Compound	Space group	Case	Functional	Remark	Result	measured
orthorhombic Cs2UO2(P2O7)	Pmmn	barium substitutional on cesium (Ba_Cs), Wyckoff position 4e (0.25, 0.07, 0.48), at the chemical potential limit most favorable to the defect	r2SCAN with HSE06 band edges	further charges may be stable	formation energy for E_F in the middle of the band gap -0.29 eV	-
Ti2GeSi3	C2221	neutral Ti vacancy, site 4a at 0.25 0 0, Ti-rich	r²SCAN	-	formation energy without structural relaxation 4.09 eV; ΔM_net 0.0 Bohr magnetons	-
ZnZrNb2O8	P2	O vacancy, site 2e at 0.28 0.8 0.81	DD-RSH-CAM	further charges may be stable	(2+/+) defect level above the top of the valence band 4.18 eV; (2+/+) defect level below the bottom of the conduction band 1.63 eV; (+/0) defect level above the top of the valence band 4.52 eV; (+/0) defect level below the bottom of the conduction band 1.29 eV	-
monoclinic BiCuO2	P2_1/m	native copper interstitial (Cu_i)	r2SCAN+rVV10 with HSE06 band edges	-	number of unpaired spins in charge state +1 0.00; number of unpaired spins in charge state 0 1; number of unpaired spins in charge state -1 0.00	-
Fe2CoGe	F-43m	(110) surface, ending in Fe2CoGe over Fe2CoGe	r²SCAN	-	outward relaxation of surface Co atoms relative to the slab center -0.06 angstrom; outward relaxation of surface Ge atoms relative to the slab center 0.14 angstrom	-
tetragonal Ga2GeTe	I-42d	tellurium-on-gallium antisite (Te_Ga)	r2SCAN+rVV10 with HSE06 band edges	-	ZPL position for electron capture by a center of charge 0 0.58 eV; d_FC (electron capture, initial charge state 0) 0.16 eV; mean phonon energy of the q → q − 1 electron-capture transition with q = 0 16 meV; classical barrier height E_b for radiationless electron capture at defect charge 0 0.27 eV; luminescence band maximum for radiative capture of an electron by the defect with charge 0 0.42 eV; emission linewidth at 300 K for electron capture by the 0 charge state 0.22 eV	-
ScTeSe	Cmcm	(001) surface, ending in ScTeSe over ScTeSe	r2SCAN+rVV10	-	outward relaxation of surface Sc atoms relative to the slab center -0.54 angstrom; outward relaxation of surface Te atoms relative to the slab center 0.50 angstrom; outward relaxation of surface Se atoms relative to the slab center -0.08 angstrom	-
ZnSeO3	Pnma	interstitial H	HSE	further charges may be stable	(+/−) defect level above the top of the valence band 3.17 eV; (+/−) defect level below the bottom of the conduction band 2.01 eV	-
monoclinic RbTaOBr4	C2	-	r2SCAN+rVV10	-	closest Ta–O contact distance 1.83 angstrom; closest Ta–Br contact distance 2.54 angstrom; closest Rb–Br contact distance 3.39 angstrom	-
BeP2	C2/c	(110) surface, ending in 2 P over BeP, from the bulk band edges	r²SCAN	-	CBM depth below vacuum 4.62 eV	-
rhombohedral SrNiF6	R-3m	yttrium substitutional on strontium (Y_Sr)	r2SCAN with HSE06 band edges	further charges may be stable	number of unpaired spins in charge state +1 0.00; number of unpaired spins in charge state 0 1	-
cubic MgHfRhIr(111) surface	F-43m	half a layer of Rh termination above Mg	r²SCAN	-	WF 4.13 eV	-
tetragonal MnAu4	I4/m	-	r²SCAN	-	total DOS at the Fermi energy calculated with SOC 0.29 per eV per atom	-
tetragonal Ca2Bi(101) surface	I4/mmm	half a layer of Ca termination above Ca and Bi, from the bulk band edges	r2SCAN+rVV10	-	CBM depth below vacuum 2.62 eV	-
trigonal Mg2Pd3Sn(10-10) surface	P-3m1	half a layer of PdSn termination above MgPd	r²SCAN	-	surface energy γ 1.25 J m⁻²	-
triclinic Li2Ag4P6O18·2H2O(100) surface	P-1	AgO2 termination above H	r²SCAN	-	mean of the two principal surface stresses (tension positive) 0.1 N/m	-
Aurivillius-phase Bi2W2O9(100) surface	Pbcn	half a layer of O termination above O and W	r²SCAN	-	filled surface-state position with respect to the VB maximum 0.10 eV; energy separation of unfilled surface states below the conduction-band bottom 0.61 eV; mean of the two principal surface stresses (tension positive) 1.8 N/m	-
tetragonal Ba3Er2O5Cl2(001) surface	I4/mmm	Cl termination above Ba	r²SCAN	-	outward relaxation of surface Cl atoms relative to the slab center 0.00 angstrom	-
SbAsTeSe2	R3m	F on Te's site, in the growth that favours it most	r2SCAN+rVV10 with HSE06 band edges	further charges may be stable	formation energy for E_F in the middle of the band gap 1.21 eV	-
Zr2N2Se	P63/mmc	Zr vacancy, in the growth that favours it most	r2SCAN with HSE06 band edges	-	formation energy in the +2 charge state with the Fermi level at the valence band maximum 5.40 eV; formation energy in the 0 charge state with the Fermi level at the valence band maximum 6.30 eV; formation energy in the -4 charge state with the Fermi level at the valence band maximum 8.44 eV	-
triclinic ZnIn2Te3Se	P1	magnesium substitutional on indium (Mg_In), 1a site at x = 0.48, y = 0.52, z = 1.0, growth conditions giving the lowest defect formation energy	r2SCAN+rVV10 with HSE06 band edges	-	formation energy for E_F in the middle of the band gap 0.66 eV	-
monoclinic SrTeO3(100) surface	P2_1/c	O termination above Te	r²SCAN	-	surface energy γ 0.21 J m⁻²	-
C49 TiSi2	-	-	r²SCAN	-	volume per atom 14.2 Å³/atom	TiSi2 (Fddd): volume = 14.14 Å³/atom (diffraction)
BaBPO5	P3121	(10-10) surface, ending in half a plane of O over half a plane of O and BaP, from the bulk band edges	HSE	-	E_vac − E_VBM 8.02 eV	-
C8H8BF2LiN2O4	P21/m	(110) surface, ending in H (out of COH) over 2 H (out of COH3), N (out of NF), C, F, C, CH (out of CH2), CH2, C, BO (out of BOF) and C, from the bulk band edges	r2SCAN+rVV10	-	E_vac − E_VBM 7.56 eV	-
monoclinic CrV2S4(20-1) surface	C2/m	S termination above VS	r²SCAN	-	outward relaxation of surface S atoms relative to the slab center 0.02 angstrom	-
monoclinic Zn2Sn2AsP3	C2	aluminum substitutional on zinc (Al_Zn)	r2SCAN with HSE06 band edges	-	(+/0) defect level above the top of the valence band 1.39 eV; (+/0) defect level below the bottom of the conduction band 0.01 eV	-
rhombohedral Y3Mn2Sb3O14(10-14) surface	R-3m	half a layer of O termination above 3 O, from the bulk band edges	r2SCAN+U	-	CBM depth below vacuum 4.10 eV	-
orthorhombic Ca2HfO4	Pbam	chlorine substitutional on oxygen (Cl_O), 4g (0.23, 0.04, 0), in the defect's most favourable growth limit	r2SCAN with HSE06 band edges	further charges may be stable	formation energy in the +1 charge state with the Fermi level at the valence band maximum -2.60 eV	-
orthorhombic In2GeS4	Pnma	indium-on-germanium antisite (In_Ge), under the most favorable growth conditions for the defect	r2SCAN with HSE06 band edges	-	formation energy for E_F in the middle of the band gap 0.73 eV	-
monoclinic Na3SiSe4	P2_1/c	phosphorus substitutional on selenium (P_Se), Wyckoff position 4e (0.48, 0.15, 0.22), at the chemical potential limit most favorable to the defect	r2SCAN+rVV10 with HSE06 band edges	-	formation energy in the +1 charge state with the Fermi level at the valence band maximum 1.47 eV; formation energy in the 0 charge state with the Fermi level at the valence band maximum 1.95 eV; formation energy in the -1 charge state with the Fermi level at the valence band maximum 3.47 eV	-
2H-SnS2	P-3m1	interstitial H, in the growth that favours it most	r2SCAN+rVV10 with HSE06 band edges	further charges may be stable	formation energy in the +1 charge state with the Fermi level at the valence band maximum -0.52 eV	-